Simulation summary

compound, space group, experiment, theory, result
PbGa2Te, I-42d, -, r2SCAN+rVV10, bulk modulus 40 GPa
PdMg2Ca, Cmcm, -, derived from r2SCAN and from the RPA on formation and cohesion (on r2SCAN's orbitals), disagreement between the RPA's formation energy and the functional's 0.016 eV per atom
Ir3Y5(11-22), P63/mcm, -, DFT (r2SCAN), work function 3.12 eV
Rb2S3, Cmc21, volume = 30.28 Å³/atom (diffraction), r2SCAN+rVV10, volume 29.5 Å³/atom